Calculations on Cd4HgS5 [I-4] with Stillinger-Weber (force field) (remark: without LO-TO splitting) yield a highest Γ-point phonon frequency of 377 cm-1.

With GW (G0W0@PBE), we obtain for ordered Cs0.5Li0.5TaO3 [Pmm2] a calculated Eg of 4.81 eV.

Calculations on PdPtSi [P-62m] with PET-OMat-S (machine-learned potential) yield a lowest zone-center optical phonon frequency (negative if imaginary) of 42.39 cm-1.

Calculations on Ge3SiC4 [P3m1] with HSEsol yield a calculated Eg of 1.80 eV.

Calculations on Pb2SnNbO6 [P4/mmm] with AM05 yield a calculated Eg of 0.00 eV.

With PBEsol, we obtain for CoFe [R-3m] (+0.75% strain applied along the [0001] axis) an a-axis lattice constant of 2.483 angstrom, a unit-cell edge length c of 12.17 angstrom, a calculated density of 8.799 g/cm^3, a mean NN distance of 2.483 angstrom, a shortest Co–neighbor distance in the first coordination shell of 2.483 angstrom and a longest Co bond length in the first coordination shell of 2.484 angstrom. Measurements on unstrained CoFe (wairauite, Pm-3m) find a density of 8.23 g/cm³ (calculated from X-ray cell).

Calculations on ordered Hf0.5Ti0.5VO4 [Imm2] with PBE+rVV10L yield a near-Fermi-level density of states (DOS, window half-width ≈ 0.4 eV) of 0.330 states/eV per atom, a spin polarisation near the Fermi level of 89.11 % and a maximum atom-resolved spin moment of 1.003 μ_B.

Calculations on ordered Si0.5Sn0.5 [Fm-3m] with r2SCAN (remark: doubtful: it includes the strain energy of another functional's geometry) yield a formation enthalpy of 0.44 eV atom⁻¹.

Calculations on TiWO5 [Cc] (+0.8% equibiaxial strain in (100)) with PBE yield an electron band mass of 1.42 mₑ.

Calculations on Au4NF [P-43m] (under 5 GPa) with r2SCAN (remark: doubtful: so small a gap may close between the k-points) yield a calculated Eg of 0.03 eV.

With PET-OMat-S (machine-learned potential), we obtain for a sheet of TiVSnS6 (+1% biaxial strain in its plane) an E_strained − E_unstrained of 1.673 meV per atom and an average in-plane stress σ2D (+ tensile, − compressive) of 0.740 N/m.

Calculations on In2AlPAs2 [Cm] with PBEsol yield a hole effective mass (harmonic mean over directions) of 0.081 mₑ.

Calculations on Hf4Ti2C3N3 [Pm] ([001]–[010] shear strain: +4.5%) with TPSS yield a near-Fermi-level density of states (DOS, window half-width ≈ 0.4 eV) of 0.268 states/eV per atom.

Calculations on alpha-GeTe [R3m] with PBEsol yield an elastic modulus C33 of 57.19 GPa, an elastic modulus C44 of 41.44 GPa, a ν (Hill average) of 0.200, an isotropic aggregate VP of 3.749 km/s, a vt (polycrystal) of 2.297 km/s and a Debye temperature (elastic) of 254.0 K. In the lab, GeTe (R3m) shows a Poisson's ratio of 0.27 (resonant ultrasound spectroscopy at room temperature), a longitudinal speed of sound of 3.3 km/s (polycrystal, resonant ultrasound spectroscopy), a transverse speed of sound of 1.74 km/s (polycrystal, 300 K, resonant ultrasound) and a Debye temperature of 166 K (calorimetric, low-temperature limit).

Calculations on TiV [Cmmm] with SevenNet-l3i5 (machine-learned potential) yield a volume of 15.2 Å³/atom.

Calculations on In3Sn2 [Fmmm] (+2.4% biaxial strain in the (001) plane) with PBEsol yield a longest Sn bond length in the first coordination shell of 3.433 angstrom and an εzz (z normal to the (001) plane) of -3.708 %.

With LDA, we obtain for elpasolite Cs2KYF6 a calculated density of 4.360 g/cm^3, a mean NN distance of 2.389 angstrom, an a-axis lattice constant of 9.180 angstrom and an avg. NN distance at the K site (6 neighbors) of 2.457 angstrom. In the lab, it shows a = 9.445 Å (diffraction).

Calculations on CGeSi4 [P3m1] with PBE yield a volume of 17.5 Å³/atom.

Calculations on ordered Mg0.5Zn0.5Se [Fd-3m] with LDA yield a formation enthalpy of -0.78 eV atom⁻¹.

With PBEsol, we obtain for Pb2TeSeO6 [Pm] a shortest O–neighbor distance in the first coordination shell of 1.704 angstrom.

Calculations on alpha-GaPO4 [P3121] (+0.75% biaxial strain in the (0001) plane) with HSE06@PBE yield a calculated Eg of 6.27 eV. In experiments on unstrained GaPO4 (P3121), the band gap is 7.1 eV.

Calculations on In2GaBAs4 [I-4] (-2% equibiaxial strain in (100)) with PBEsol yield a unit-cell edge length c of 10.83 angstrom, a calculated density of 5.786 g/cm^3, a mean NN distance of 2.264 angstrom, a shortest As–neighbor distance in the first coordination shell of 2.087 angstrom, a longest As bond length in the first coordination shell of 2.090 angstrom and an εzz (z normal to the (100) plane) of 1.889 %.

Calculations on ordered Zr0.4Ti0.6N [C2/m] (+2% strain applied along the [001] axis) with r2SCAN yield a near-Fermi-level density of states (DOS, window half-width ≈ 0.2 eV) of 0.404 states/eV per atom, an E_strained − E_unstrained of 4.608 meV per atom and a uniaxial stress (tension positive) of 7.260 GPa.

With PW91, we obtain for a two-dimensional (2D) nanosheet of MoReTe4 a near-Fermi-level density of states (DOS, window half-width ≈ 0.2 eV) of 0.373 states/eV per atom.

Calculations on 4H-SiC [P63mc] (+0.75% biaxial strain in the (0001) plane) with GW (G0W0@PBEsol) yield a calculated Eg of 3.17 eV. When unstrained SiC (4H, P63mc) is measured, the band gap is 3.2 eV (300 K).

Calculations on Ti4Pt3NiSi8 [Pm] with BLYP yield a calculated Eg of 0.00 eV.

With PBEsol, we obtain for AgYSi2O6 [P4/mmm] (under 4 GPa) an elastic modulus C33 of 381.8 GPa and an elastic modulus C44 of 177.3 GPa.

Calculations on ordered Sc0.25Ga0.75N [Pm-3m] ((110) in-plane biaxial strain of +1.5%, no out-of-plane cell relaxation) with PBEsol yield a lowest zone-center optical phonon frequency (negative if imaginary) of 67.82 cm-1.

With PBE, we obtain for MoPtSe4 [Cmmm] a calculated Eg of 0.00 eV.

Calculations on B6N5As [P-62m] with HSE06@PBE yield a calculated Eg of 1.56 eV.

With PET-OMAD-S (machine-learned potential), we obtain for ordered W0.5Mo0.5O3 [P21] a volume of 13.7 Å³/atom.

With PBEsol, we obtain for CsCl-type AuZn (under 5 GPa) a near-Fermi-level density of states (DOS, window half-width ≈ 0.2 eV) of 0.233 states/eV per atom, an average electron speed at the Fermi level of 14.62 10⁵ m/s, an orientationally averaged unscreened plasma frequency of 9.617 eV and a (ρλ)_avg over directions of 8.000 10⁻¹⁶ Ω m².